{"compound": "Hf6 Rh16 Si7", "space_group": "Fm-3m, no. 225", "method": "PBEsol, harmonic", "lowest Γ-point optical phonon frequency (PBEsol, negative if imaginary) [1/cm]": 52, "PBEsol wavenumber of the highest mode at q = 0 with no LO-TO correction [1/cm]": 392, "lowest phonon frequency at cell-doubling q-points (PBEsol, negative if imaginary) [1/cm]": 59, "most negative phonon frequency (PBEsol, 0 if no imaginary modes) [1/cm]": 0, "maximum lattice vibrational frequency at the PBEsol level [1/cm]": 393, "average phonon frequency (PBEsol) [1/cm]": 187}
{"compound": "zinc metavanadate (ZnV2O6)", "space_group": "I4/mmm, no. 139", "method": "PBEsol, harmonic", "lowest Γ-point optical phonon frequency (PBEsol, negative if imaginary) [1/cm]": -7, "PBEsol wavenumber of the highest mode at q = 0 with no LO-TO correction [1/cm]": 1030, "lowest phonon frequency at cell-doubling q-points (PBEsol, negative if imaginary) [1/cm]": -10, "maximum lattice vibrational frequency at the PBEsol level [1/cm]": 1038, "lab value": "ZnV2O6 (C2/m): highest zone-centre phonon = 914 cm⁻¹ (powder, Raman)"}
{"compound": "Ba1 F6 Mg2", "space_group": "P6_3/mcm, no. 193", "method": "PBEsol, harmonic", "lowest Γ-point optical phonon frequency (PBEsol, negative if imaginary) [1/cm]": 73, "PBEsol wavenumber of the highest mode at q = 0 with no LO-TO correction [1/cm]": 557, "lowest phonon frequency at cell-doubling q-points (PBEsol, negative if imaginary) [1/cm]": 27, "most negative phonon frequency (PBEsol, 0 if no imaginary modes) [1/cm]": 0, "maximum lattice vibrational frequency at the PBEsol level [1/cm]": 559, "average phonon frequency (PBEsol) [1/cm]": 268}
{"compound": "As2 Be2 O7", "space_group": "Pm, no. 6", "method": "PBEsol, harmonic", "lowest Γ-point optical phonon frequency (PBEsol, negative if imaginary) [1/cm]": 87, "PBEsol wavenumber of the highest mode at q = 0 with no LO-TO correction [1/cm]": 1051, "lowest phonon frequency at cell-doubling q-points (PBEsol, negative if imaginary) [1/cm]": 38, "most negative phonon frequency (PBEsol, 0 if no imaginary modes) [1/cm]": 0, "maximum lattice vibrational frequency at the PBEsol level [1/cm]": 1087, "average phonon frequency (PBEsol) [1/cm]": 489}
{"compound": "UPS", "space_group": "P4/nmm", "method": "PBEsol, harmonic", "lowest Γ-point optical phonon frequency (PBEsol, negative if imaginary) [1/cm]": 73, "PBEsol wavenumber of the highest mode at q = 0 with no LO-TO correction [1/cm]": 348, "lowest phonon frequency at cell-doubling q-points (PBEsol, negative if imaginary) [1/cm]": 18, "most negative phonon frequency (PBEsol, 0 if no imaginary modes) [1/cm]": 0, "maximum lattice vibrational frequency at the PBEsol level [1/cm]": 350, "average phonon frequency (PBEsol) [1/cm]": 203}
{"compound": "CsAlF4", "space_group": "P4/mmm", "method": "PBEsol, harmonic", "lowest Γ-point optical phonon frequency (PBEsol, negative if imaginary) [1/cm]": 80, "PBEsol wavenumber of the highest mode at q = 0 with no LO-TO correction [1/cm]": 667, "lowest phonon frequency at cell-doubling q-points (PBEsol, negative if imaginary) [1/cm]": -29, "most negative phonon frequency (PBEsol, 0 if no imaginary modes) [1/cm]": -29, "maximum lattice vibrational frequency at the PBEsol level [1/cm]": 765}
{"compound": "Ba1 Os4 Sb12", "space_group": "Im-3, no. 204", "system": "element: Ba", "method": "PBEsol, harmonic", "lowest Γ-point optical phonon frequency (PBEsol, negative if imaginary) [1/cm]": 64, "PBEsol wavenumber of the highest mode at q = 0 with no LO-TO correction [1/cm]": 202, "lowest phonon frequency at cell-doubling q-points (PBEsol, negative if imaginary) [1/cm]": 47, "most negative phonon frequency (PBEsol, 0 if no imaginary modes) [1/cm]": 0, "maximum lattice vibrational frequency at the PBEsol level [1/cm]": 214, "average phonon frequency (PBEsol) [1/cm]": 131}